trigonal YZrONS (P3m1, #156) by r2SCAN meta-GGA => net magnetic moment μ 0.00 Bohr magnetons per atom
tetragonal Fe3B (I-4) by r2SCAN meta-GGA => largest atom-resolved magnetic moment 2.65 Bohr magnetons, magnetisation μ_0M 2.16 T, ferromagnetic stabilization energy relative to the lowest competing magnetic order 126 meV per magnetic atom [lab value: saturation magnetisation 1.61 T (tetragonal, 298 K)]
tetragonal LiMg4HgSi (P4/mmm, #123), (1 0 1)-oriented surface by r2SCAN meta-GGA => workfunction 3.16 eV
DyFe2Co9 (P4/mbm) by r2SCAN meta-GGA => formation energy per atom -0.08 eV/atom
V3B4 (P-4m2) by r2SCAN meta-GGA => bulk resistivity at room temperature 10.1 micro-ohm cm
cubic BeThO3 (Pm-3m, #221) by r2SCAN meta-GGA => theoretical density 9.94 g cm⁻³, decomposition energy ΔE_d (compound minus competing phases) 395 meV per atom, atomization energy per atom 6.96 eV/atom
monoclinic MgCdSe4 (P21/c, #14), temperature: 600, bands: hse06, carriers: holes, doping: 19 by AMSET without the carriers' screening of phonons (r²SCAN's bands fitted to HSE06's, with spin-orbit coupling) => AMSET-predicted Seebeck coefficient α at n_h = 10¹⁹ cm⁻³ and T = 600 K 350 μV K⁻¹, peak thermoelectric power factor (PF) for holes calculated with AMSET at 600 K 7.9 μW/(cm K²), maximum p-type power factor along the best axis at 600 K from AMSET 13.2 μW/(cm K²), AMSET peak σS² along the most favorable axis divided by σS² along the least favorable axis at equal p-type doping and 600 K 2.0, peak p-type ZT at 600 K with an assumed lattice thermal conductivity 0.32
TiO2 (C2/m) by HSE06 hybrid DFT => computed bandgap energy 4.52 eV [lab value: TiO2 (phase not stated): band gap 3.05 eV (at T above 800 K)]
anorpiment (As2S3) (P-1) by r²SCAN+D4 => formation energy per atom -0.17 eV/atom [lab value: As2S3 (α, orpiment, P21/c): formation enthalpy -85.8 kJ/mol, or -0.178 eV/atom (298.15 K)]
monoclinic MnAlSi (C2/c, #15) by r²SCAN+rVV10 => largest atom-resolved magnetic moment 1.55 Bohr magnetons, magnetisation μ_0M 0.00 T, ferromagnetic stabilization energy relative to the lowest competing magnetic order -228.4 meV per magnetic atom
hexagonal BaPdCu (P-6m2, #187) by DFT-LDA => cell volume per atom 23.1 Å³ per atom
tetragonal HgZn2BeSe4 (I-4, #82), carriers: electrons by PBEsol, with the gap widened to HSE06's => optical dielectric constant ε_∞ with the gap opened to match HSE06 6.8, total (electronic + ionic) dielectric constant with the gap shifted to that of HSE06 11.2
tetragonal Ba4HgSi (I4, #79) by DFT (PBEsol) => net magnetic moment μ 0.00 Bohr magnetons per atom
LaNiGe3 (I4mm) by r2SCAN meta-GGA => r2SCAN square-wire resistivity ρ (w = 8 nm, T = 300 K) 24.6 micro-ohm cm
rhombohedral CaPbSe2 (R-3m, #166) by r²SCAN+rVV10 => cell volume per atom 27.6 Å³ per atom
calcite-type gallium borate by r2SCAN meta-GGA (remark: without LO-TO splitting) => maximum zone-center phonon frequency (no LO-TO splitting) 1254 cm-1
monoclinic TbScSe2 (C2/m, #12) by r2SCAN meta-GGA => G-modulus 39 GPa, Young's modulus 103 GPa
monoclinic Ra2Ba4Er3Pa3O18 (C2/m, #12) by r2SCAN meta-GGA => cell volume per atom 16.7 Å³ per atom
NdBiBr (P4/nmm), (201) surface by r²SCAN+rVV10 (remark: perhaps lowered by a distortion) => γ_surf 0.44 J/m^2
hexagonal Gd6CoTe2 (P-62m, #189) by r2SCAN meta-GGA => computed bandgap energy 0.00 eV
rhombohedral NaMgScSe3 (R3m, #160), (01-18)-oriented surface by r2SCAN meta-GGA => γ_surf 0.50 J/m^2
L21 Co2MnAl, double counting: fixed, bands: r2scan, kelvin: 600 by r²SCAN+DMFT at 600 K with a fixed double counting, paramagnetic, with an assumed rate for phonons => DMFT-calculated specific electrical resistance at 600 K 178 micro-ohm cm, DMFT thermopower in the paramagnetic state at 600 K 7 μV K⁻¹
monoclinic RbMn4O8 (P21/m, #11) by r2SCAN meta-GGA => cell volume per atom 10.9 Å³ per atom
monoclinic silicon telluride (Cm, #8) by HSE06 hybrid DFT => cell volume per atom 40.7 Å³ per atom
PdBr2 (Pnnm) by r2SCAN meta-GGA => G-modulus 6 GPa, Young's modulus 15 GPa
BiScO4 (P-421m) by r²SCAN+rVV10 => G-modulus 77 GPa, Young's modulus 199 GPa
Zr2CN (I41/amd), (001) surface by r2SCAN meta-GGA => workfunction 2.79 eV
tetragonal aluminum arsenate (I41md, #109) by r²SCAN, Reuss's bound at 300 K => bulk modulus in the Reuss approximation at T = 300 K from the r2SCAN meta-GGA 215.4 GPa [lab value: AlAsO4 (low-quartz type, P3121): bulk modulus 36 GPa (single crystal, single-crystal X-ray diffraction in diamond-anvil cell)]
NaPbPt6O8 (Pm-3) by DFT (PBEsol) => theoretical density 13.22 g cm⁻³, density of states at the Fermi level 0.24 per eV per atom
cubic GaAl3 (Pm-3m, #221) by revTPSS => cell volume per atom 16.2 Å³ per atom
monoclinic Cu3In2GaSe6 (C2, #5) by HSE06 hybrid DFT => computed bandgap energy 0.95 eV
trigonal Ag2ZnPtO4 (P-31m, #162) by G0W0 from r²SCAN, before the exciton => computed G0W0 band gap without excitonic effects 0.97 eV